Calculated properties

compound & space group & case & theory & remark & result & measured \\
\hline
Er3CuGa3 & C2/m & - & DFT (r2SCAN) & - & ΔE$_f$ -0.7 eV/atom & - \\
Hf$_3$BN$_2$ & Immm, #71 & (105) face & DFT (r2SCAN) & - & surface energy per unit area 1.9 J m-2 & - \\
Cs$_2$K$_2$OCl$_2$ & I4/mmm, #139 & - & r2SCAN+rVV10 & - & K$_0$ 18 GPa & - \\
TiP-type HfAs & - & - & DFT (r2SCAN) & - & ΔE$_f$ -1.2 eV/atom & - \\
Pr4SbTe3 & I4/mmm & (100) surface & DFT (r2SCAN) & - & adsorption energy of intact NH$_3$ (r²SCAN) -0.88 eV & - \\
InAlN$_2$ & Pna2$_1$, #33 & substitutional Fe impurity at the In site (FeIn) & the study of a defect (r2SCAN, against HSE06's band edges) & - & formation energy of the defect with the Fermi level at mid-gap, under growth conditions that favour it 0.75 eV; formation energy of the defect on its preferred site (Fermi level at midgap, most favourable chemical potentials) 0.75 eV & - \\
HgCd$_2$S$_3$ & Cc, #9 & - & DFT (r2SCAN) & - & ΔE$_f$ -0.6 eV/atom & - \\
Zr$_4$BN$_2$ & Cmcm, #63 & (001) face & DFT (r2SCAN) & - & surface energy per unit area 2.1 J m-2 & - \\
Mg$_3$SeS$_2$ & Cc, #9 & - & a fit to the RPA's screening (on r2SCAN's bands) & - & screening parameter 1.17 Å⁻¹ & - \\
Fe$_3$Pd & Fm$\bar{3}$m, #225 & B interstitial (B$_{\mathrm{i}}$) & DFT (r2SCAN) & - & E$_b$ of one added B atom -1.06 eV; excess volume of the cell with one added B atom over the pristine cell 8.0 Å³; ΔM$_{tot}$ of the cell on adding one B atom -1.78 Bohr magnetons & - \\
TiSe$_5$ & Cmcm, #63 & (041) face & r2SCAN+rVV10 & - & surface energy per unit area 0.2 J m-2 & - \\
La$_{16}$IrPd$_{31}$B$_{32}$C$_{16}$ & I$\bar{4}$2m, #121 & - & DFT (r2SCAN) & - & ρ 8.05 g cm⁻³; energy above the convex hull of competing phases 28 meV atom⁻¹; cohesive energy 5.97 eV/atom; D(E$_F$) 0.37 per eV per atom & - \\
ordered inverse spinel Zn$_2$SnO$_4$ & P4$_1$22, #91 & neutral Zn vacancy (VZn), zinc chemical potential at its upper limit & DFT (r2SCAN) & - & E$_{form}$ 6.1 eV & - \\
rock-salt NaCl & Fm$\bar{3}$m, #225 & - & r2SCAN+rVV10 & - & net magnetization 0.0 μB/atom & - \\
Ta3N5 & Cmcm & interstitial Mg & the study of a defect (r2SCAN, against HSE06's band edges) & - & formation energy of the defect with the Fermi level at mid-gap, under growth conditions that favour it -0.53 eV; interstitial E$_f$ at E$_F$ = E$_g$/2 (elemental chemical potential) -2.50 eV & - \\
spinel MnFe$_2$O$_4$ & - & gap: HSE06, wavelength: 589, thickness: 500 & an independent-particle absorption spectrum (r2SCAN+U, shifted to HSE06's gap) & - & computed energy of the absorption threshold above the fundamental gap 0.57 eV; real refractive index (589 nm) 2.58; Δn at 589 nm 0.000 & refractive index = 2.3 (jacobsite, at 589 nm) \\
MgCd$_2$ZnTe$_4$ & I$\bar{4}$, #82 & - & G0W0 from r2SCAN (with r2SCAN's spin-orbit coupling added) & - & computed G0W0+SOC direct band gap 2.25 eV; lowest direct bandgap relative to the fundamental bandgap (one-shot GW with spin-orbit interaction) 0.00 eV & - \\
MnFe3Ga2 & Cmmm & - & DFT (r2SCAN) & - & shear modulus G 57 GPa; modulus of elasticity 149 GPa & - \\
Cs2LiLuCl6 & Fm-3m & - & DFT (r2SCAN) & - & net magnetization 0.0 μB/atom & - \\
Ba$_8$La$_{15}$TiO$_{32}$ & C2/m, #12 & - & DFT (r2SCAN) & - & shear modulus G 27 GPa; modulus of elasticity 74 GPa & - \\
ErUTe4 & Imm2 & - & r2SCAN+rVV10 & 4f moments left out & net magnetization 0.0 μB/atom & - \\
Ba$_3$Bi$_5$ & Fdd2, #43 & - & DFT (PBEsol) & - & V/N 38 Å3/atom & - \\
Cu$_{16}$Zn$_7$MnSn$_8$Se$_{24}$S$_8$ & P1, #1 & - & DFT (r2SCAN) & - & computed band-gap energy 0.2 eV & - \\
MoO(PO$_4$) & P4/n, #85 & - & r2SCAN+U+rVV10 & the magnetic order is undecided & largest atom-resolved magnetic moment 0.43 Bohr magnetons; net magnetization 0.15 T; lowest energy among non-FM spin configurations, referenced to FM 0.0 meV per magnetic atom & - \\
gamma-PbGe$_4$O$_9$ & - & - & DFT (r2SCAN) & - & V/N 13 Å3/atom & volume = 12.59 Å³/atom (diffraction) \\
FeAsS & P2$_1$/c, #14 & - & hybrid DFT (HSE06) & - & computed band-gap energy 1.3 eV & band gap = 0.78 eV \\
CaRuO$_4$ & I4$_1$/a, #88 & (001) face & RPBE & relaxed again to a volume 10% larger than its try's & adsorption energy of atomic oxygen at the GGA-RPBE level 3.15 eV; adsorption energy of atomic chlorine at the GGA-RPBE level 0.68 eV; ΔE_O* − ΔE_Cl* (RPBE) 2.47 eV & - \\
NbNi$_{12}$Ga$_3$ & P4/mmm, #123 & (114) face & DFT (r2SCAN) & - & r²SCAN ΔE$_{ads}$(H) -0.92 eV; r²SCAN ΔE$_{ads}$(Cl) -2.14 eV; r2SCAN-calculated ΔΔE_ads(H − Cl) 1.22 eV & - \\
chalcopyrite MgGeSb$_2$ & - & - & DFT (r2SCAN) & - & shear modulus G 21 GPa; modulus of elasticity 54 GPa & - \\
Ag$_3$BiTe$_4$ & I$\bar{4}$2m, #121 & - & r2SCAN+rVV10 & - & V/N 33 Å3/atom & - \\
wurtzite CdS & P63mc & (10-10) surface & band alignment in G0W0 (on r2SCAN's bands) & - & G₀W₀ ionisation potential (IP) 7.24 eV; one-shot GW electron affinity at the most stable facet 4.76 eV & CdS (P63mc): ionisation energy = 7.26 eV (photoemission), electron affinity = 4.5 eV (approximate value) \\
wurtzite LiBr & - & - & hybrid DFT (HSE06) & - & computed band-gap energy 6.2 eV & LiBr (rock salt, Fm-3m): band gap = 7.6 eV (mostly low-temperature values) \\